Simulation summary

According to HSE06@PBE, ordered Ge0.5Sn0.5O2 [P21/c, No. 14] has a calculated smallest direct gap of 2.472 eV. According to PBE+D3(BJ), Cu2SbBr [P3m1, No. 156] (under 1 GPa) has an a of 3.971 Å, a cell parameter along the c axis of 19.95 Å, a density of 6.011 g/cc, an average nearest-neighbor distance of 2.449 Å, a smallest first-neighbour distance of copper of 2.372 Å and a longest Cu bond length in the first coordination shell of 2.996 Å. At the MACE-MPA-0 (machine-learned potential) level, SrCdSnH2 [P3m1, No. 156] shows a stiffness matrix element C44 of 28.41 GPa. According to PBEsol, Ga2InBAs4 [Pm, No. 6] (+1.2% (001) biaxial strain) has an atomic volume of 21.8 Å³/atom. At the PET-OMAD-S (machine-learned potential) level, a 2D slab of tin selenide shows an in-plane ⟨Y2D⟩ of 37.55 N/m. According to PBE, rhombohedral KNbO3 [R3m] (-0.8% biaxial strain in the (0001) plane) (remark: without LO-TO splitting) has a highest phonon wavenumber at q = 0 (without LO–TO splitting) of 590 1/cm. As measured, unstrained KNbO3 (R3m) has a highest zone-centre phonon of 600 cm⁻¹ (A1(TO) frequency). At the LDA level, epsilon-Ti2N [P42/mnm] (-2.4% biaxial strain in the (001) plane, other dimensions held) shows a calculated electronic band gap of 0.00 eV. At the PBEsol level, CaCdGeP2 [P63mc, No. 186] (ε_[11-20] = -1%, uniaxial) shows a minimum optical phonon frequency ω_min at the Γ point (imaginary modes negative) of 34.01 1/cm. At the r²SCANh level, KAgAlF5 [Pmmm, No. 47] shows a calculated smallest direct gap of 4.892 eV. According to EAM (force field), Ti4MoAl3 [Cm, No. 8] (remark: doubtful) has an atomic volume of 17.5 Å³/atom. According to PBE, WTeO6 [P21/c] has a relative energy vs. the P4mm polymorph of -66.30 meV per atom. At the PBEsol level, ordered SnS0.5Se0.5 [R-3m, No. 166] ((11-20) in-plane biaxial strain of -1.5%, no out-of-plane cell relaxation) shows a strain energy of 4.860 meV per atom and an average in-plane stress (tensile positive) of -2.082 GPa. At the GLLB-SC level, K2AgSbF6 [Fm-3m] shows a calculated smallest direct gap of 4.782 eV. At the HSE06@PBE level, In4BP5 [Cm, No. 8] (+2% (001) biaxial strain) shows a calculated electronic band gap of 0.97 eV. At the MACE-MPA-0 (machine-learned potential) level, Mn2P2O7 [P21/c] (+0.8% biaxial strain in the (001) plane) (remark: not the ground state) shows an atomic volume of 12.0 Å³/atom. As measured, unstrained Mn2P2O7 (C2/m) has a volume of 11.45 Å³/atom (diffraction). According to MACE-MPA-0 (machine-learned potential), TaCrMoC3 [P3m1] (-2% biaxial strain in the (0001) plane) has an atomic volume of 9.8 Å³/atom. At the r²SCAN+D3(BJ) level, Ga2AlBAs4 [P3m1, No. 156] (ε_[1-100] = -3%, uniaxial) shows a calculated smallest direct gap of 0.193 eV. At the PET-OMAD-S (machine-learned potential) level, ScBN2 [Cm] shows a minimum optical phonon frequency ω_min at the Γ point (imaginary modes negative) of -387.1 1/cm. At the PBEsol level, TaMoCo6 [P4/mmm, No. 123] shows an electronic DOS in a window of about ±0.2 eV centered on the Fermi energy of 0.958 states/eV per atom. According to PBE, TmCd [Pm-3m, No. 221] has a net spin moment of 0.65 μB/atom. According to r2SCAN, WSiC2 [P63mc, No. 186] (lattice parameters set to TiSiC2 values) has an electronic DOS in a window of about ±0.2 eV centered on the Fermi energy of 0.276 states/eV per atom. At the PET-MAD-S 1.6 (machine-learned potential) level, VWO5 [I4mm, No. 107] (remark: without LO-TO splitting) shows a highest phonon wavenumber at q = 0 (without LO–TO splitting) of 984 1/cm. According to SevenNet-0 (machine-learned potential), cubic copper chromite has an atomic volume of 10.8 Å³/atom. Experimentally, CuCr2O4 (I41/amd) has a volume of 10.13 Å³/atom (295 K, diffraction). At the PBEsol level, Al2BP3 [P3m1] shows a formation energy from the elements of -0.28 eV per atom. At the r2SCAN level, cesium copper tribromide [C2221, No. 20] shows a longest Cu bond length in the first coordination shell of 2.522 Å. At the GFN1-xTB (tight binding) level, NbWSSe3 [P3m1, No. 156] ((0001) in-plane biaxial strain of +3%, no out-of-plane cell relaxation) shows an electronic DOS in a window of about ±0.2 eV centered on the Fermi energy of 0.831 states/eV per atom, a strain energy of 16.46 meV per atom and an average in-plane stress (tensile positive) of 4.536 GPa. According to PBEsol, ordered Cd0.5Hg0.5S [P3m1, No. 156] has an atomic volume of 25.0 Å³/atom. According to PBEsol, Ga4PBi2Sb [I-42m, No. 121] (under 1 GPa) has a (V − V0)/V0 of -1.823 %. At the PBEsol+D3(BJ)-ATM+SOC level, Al4BiAs2Sb [R3m, No. 160] shows an atomic volume of 25.8 Å³/atom. At the GLLB-SC level, GeC [R-3m] (at 1.5 GPa) (remark: doubtful) shows an average electron effective mass of 0.36 mₑ. At the r2SCAN level, ordered Mo0.5W0.5 [P3m1, No. 156] (lattice parameters set to TiW values) shows an electronic DOS in a window of about ±0.2 eV centered on the Fermi energy of 1.009 states/eV per atom. At the PBEsol level, Ca2Y2CP2 [P-6m2, No. 187] shows a density of 3.276 g/cc, an average nearest-neighbor distance of 2.627 Å, an a of 4.090 Å, a cell parameter along the c axis of 11.61 Å and an average distance from the P site to its 6 nearest neighbors of 2.869 Å.